We ran PET-MAD-S 1.6 (machine-learned potential) on ordered Cd₀.₂Hg₀.₈Se₀.₄Te₀.₆ [I-4m2, No. 119] and found that its frequency of the lowest Γ-point optical mode (negative values denote imaginary frequencies) is 16.76 cm^-1.

When BaPdCdGa [R3m] (+2% uniaxial strain along [0001]) is calculated with r2SCAN meta-GGA (remark: without LO-TO splitting), the ω_max(Γ) is 170 cm^-1.

When HgCd₂SSe₂ [P3m1, No. 156] is calculated with SevenNet-0 (machine-learned potential) (remark: without LO-TO splitting), the ω_max(Γ) is 239 cm^-1.

When O1-nickel dioxide [P-3m1, No. 164] (uniaxial [1-100] strain of -0.8%) is calculated with vdW-DF2 (remark: doubtful: it relaxed to a cell whose proportions differ from the given one's by over 8%; without LO-TO splitting), the ω_max(Γ) is 598 cm^-1.

We ran PET-OMat-S (machine-learned potential) on CuRuZrMg [P4mm, No. 99] (remark: without LO-TO splitting) and found that its ω_max(Γ) is 307 cm^-1.

We ran DFT (PBEsol) on Mo₄N₃ [R-3m, No. 166] and found that its electronic density of states near the Fermi level (within about 0.2 eV) is 0.624 states/eV per atom.

When ordered ZnS₀.₂Se₀.₆Te₀.₂ [Imm2, No. 44] is calculated with SG4, the volume per atom is 23 Å³ per atom.

We ran HSE06 hybrid DFT on ordered MgS₀.₂₅Se₀.₇₅ [Pm-3m, No. 221] (under 6 GPa) and found that its theoretical band-gap energy is 3.0 eV.

When Ag₅La [F-43m, No. 216] is calculated with DFT (PBEsol), the product of resistivity and electron mean free path, averaged over directions is 26.95 10⁻¹⁶ Ω m², the isotropic Poisson ratio (VRH) is 0.362, the aggregate compressional wave velocity VP is 3.762 km s⁻¹, the transverse wave speed cT in a polycrystalline solid is 1.750 km s⁻¹ and the θD^el is 217.3 K.

We ran WC on SbAs3O4F4 [P1] and found that its effective mass of electrons is 1.09 m_0.

We ran DFT (PBEsol) on ordered Si₀.₅Ge₀.₅ [P6₃mc, No. 186] (remark: without LO-TO splitting) and found that its ω_max(Γ) is 406 cm^-1. In the lab, Si0.5Ge0.5 (diamond-type random alloy, Fd-3m) shows a highest zone-centre phonon of 490 cm⁻¹ (film, 300 K, Raman scattering).

When As₂O₂Se [I4/mmm, No. 139] is calculated with optB88-vdW, the electronic density of states near the Fermi level (within about 0.2 eV) is 0.079 states/eV per atom.

We ran PET-OMAD-S (machine-learned potential) on rock-salt magnesium selenide (under 6 GPa) and found that its average κL at 300 K is 17.96 W/m·K and its average κL at 300 K (isotopically pure) is 18.99 W/m·K.

We ran HSE06 hybrid DFT on AgCuTlInTe4 [I-4] and found that its volume per atom is 33 Å³ per atom.

We ran r2SCAN meta-GGA on SnHf₃O₈ [P-43m, No. 215] and found that its lattice parameter a is 5.099 Å, its volumetric mass density is 9.795 g cm⁻³ and its average nearest-neighbor distance is 2.058 Å.

When In3Al2SbAs4 [R3m] is calculated with DFT (PBEsol) (remark: without LO-TO splitting), the ω_max(Γ) is 347 cm^-1.

When AuBO₂ [Fmmm, No. 69] is calculated with MACE-MPA-0 (machine-learned potential) (remark: without LO-TO splitting), the ω_max(Γ) is 1066 cm^-1.

When TaWGe2Si2 [C2/m] is calculated with HSE06 hybrid DFT, the electronic density of states near the Fermi level (within about 0.2 eV) is 0.207 states/eV per atom.

We ran PET-OMAD-S (machine-learned potential) on In2Ga3P2Sb3 [R3m] (remark: without LO-TO splitting) and found that its ω_max(Γ) is 334 cm^-1.

When CrIrS [Cmcm] is calculated with rVV10, the formation energy per atom is -0.3 eV per atom.

We ran r2SCAN meta-GGA on rutile (titanium dioxide) and found that its frequency of the lowest Γ-point optical mode (negative values denote imaginary frequencies) is 76.83 cm^-1.

We ran PET-OMat-S (machine-learned potential) on WTa₃Hf₄Si₄ [I-42m, No. 121] (remark: doubtful: the cell and its end members may not have kept one structure) and found that its energy relative to the composition-weighted average of HfTaSi and HfWSi in their P4/nmm forms is -13.43 meV/atom.

When Co₃CdGe₂ [P6/mmm, No. 191] is calculated with DFT-LDA, the formation energy per atom is -0.2 eV per atom.

We ran rev-vdW-DF2 on ordered PbS₀.₅Se₀.₂₅Te₀.₂₅ [P4mm, No. 99] (uniaxial [100] strain of +1.5%) and found that its strain energy per atom is 1.124 meV/atom and its σ_uniaxial (tensile > 0) is 0.785 GPa.

When ordered Mg₀.₂₅Zn₀.₇₅S₀.₂₅Te₀.₇₅ [R3m, No. 160] is calculated with r2SCAN+D3(BJ)-ATM, the total (electronic + ionic) dielectric constant is 10.

We ran r2SCAN+SOC on Ag₂PdY₃ [P-3m1, No. 164] and found that its electronic density of states near the Fermi level (within about 0.2 eV) is 0.627 states/eV per atom.

We ran DFT-LDA on Cs2MoF5 [P4/mmm] (+1.5% biaxial strain in the (001) plane, other dimensions held) (remark: not the ground state) and found that its net magnetization is 0.4 μ_B/atom.

When IrNaAg₂H₆ [Fm-3m, No. 225] is calculated with r2SCAN meta-GGA, the volumetric mass density is 7.328 g cm⁻³, the average nearest-neighbor distance is 1.874 Å, the lattice parameter a is 7.344 Å and the mean Ag–neighbor distance (12 nearest neighbors) is 2.604 Å.

We ran PET-MAD-S 1.6 (machine-learned potential) on ordered LiScSe₁.₅Te₀.₅ [C2, No. 5] (remark: without LO-TO splitting) and found that its ω_max(Γ) is 311 cm^-1.

We ran DFT (PBEsol) on ordered Mg₀.₂₅Cd₀.₇₅O [P-43m, No. 215] (uniaxial [110] strain of -0.75%) and found that its strain energy per atom is 0.164 meV/atom and its σ_uniaxial (tensile > 0) is -0.474 GPa.

When InAlCl6 [C2] is calculated with DFT-LDA (remark: doubtful), the hole eff. mass (directional harmonic avg.) is 2.287 m_0.

When ScAl2Ga2N5 [R3m] is calculated with MACE-MPA-0 (machine-learned potential), the incompressibility is 155 GPa.